Simulation summary

crystal  symmetry  case  theory  remark  volume per atom [Å^3/atom]  experimental value
Na3LiTe2  P-4m2  -  BEEF-vdW  -  30.7  -
GaAs  -  -  DFT (r2SCAN)  -  22.7  volume 22.59 Å³/atom (diffraction)
monoclinic MoAu5  #12  -  DFT (PBEsol)  -  16.7  -
Pb4STe3  R-3m  -  DFT (r2SCAN)  -  32.6  -
tetragonal Al5P2As3  #119  at 6 GPa  GFN1-xTB (tight binding)  -  20.0  -
tetragonal Zn2GeO4  #121  -  rigid-ion Morse (force field)  doubtful: it relaxed to a cell whose proportions differ from the given one's by over 8%  13.1  Zn2GeO4 (R-3): volume 13.41 Å³/atom (diffraction)
tetragonal MnInGaTe4  #82  -  DFT (r2SCAN)  not the ground state  33.4  -
tetragonal MgHf4Zn  #123  -  PET-OMat-S (machine-learned potential)  -  21.4  -